Simulation summary

According to PBE, SnGeO₄ (#65) (-3% (010) biaxial strain) (remark: without LO-TO splitting) has a highest zone-center phonon frequency of 822 cm⁻¹.

At the PBE level, Ta₂NbVO₁₀ (#38) shows a lattice constant a of 7.074 Å, a lattice constant b of 7.107 Å, a lattice constant c of 9.323 Å, a density of 4.718 g/cm³ and a mean distance to the nearest neighbour of 1.818 Å.

At the PBEsol level, Mo₃Ru₃Al₅ (#8) (-2.4% (001) biaxial strain) shows a longest distance from Ru to its first shell of neighbours of 2.814 Å and a strain normal to the (001) plane of 2.564 %.

At the r2SCAN level, bulk Janus 3R-MoSSe shows a theoretical band gap of 0.76 eV. Experiment gives MoSSe (P3m1) a band gap of 1.96 eV (film, 1 layer, 13 K, scanning tunnelling spectroscopy).

At the PBE level, Fe8Co5Ni3 (P2/m) (+1.6% biaxial strain in the (001) plane, other dimensions held) shows a net magnetic moment of 2.06 μB per atom.

At the PBEsol level, MgZnSnO₄ (#74) (+2% (001) biaxial strain) shows a longest distance from Zn to its first shell of neighbours of 2.142 Å and a strain normal to the (001) plane of -2.605 %.

At the r2SCAN level, Ba2ZrTiO6 (P4/mmm) (+3% uniaxial strain along [001]) (remark: doubtful) shows a hole mass (harmonic mean over directions) of 1.336 m_e.

At the PBE level, InAgO (#67) (remark: doubtful: it relaxed to a cell whose proportions differ from the given one's by over 8%) shows a density of states within about 0.2 eV of the Fermi level of 0.106 states/eV per atom.

At the PBE+U level, Pb₂ZnV₂O₈ (#64) shows a largest spin moment on one atom of 0.000 μB.

At the PBEsol level, rock-salt HfN (#225) (remark: without LO-TO splitting) shows a highest zone-center phonon frequency of 503 cm⁻¹.

At the PET-OMat-S (machine-learned potential) level, SnWO₅ (#26) shows a volume of 17.5 Å³ per atom.

According to PET-OMat-S (machine-learned potential), a sheet of Sn2SeS3 (+0.75% biaxial strain in its plane) has an energy relative to the unstrained cell of 1.095 meV/atom and a mean in-plane stress, positive in tension of 0.576 N/m.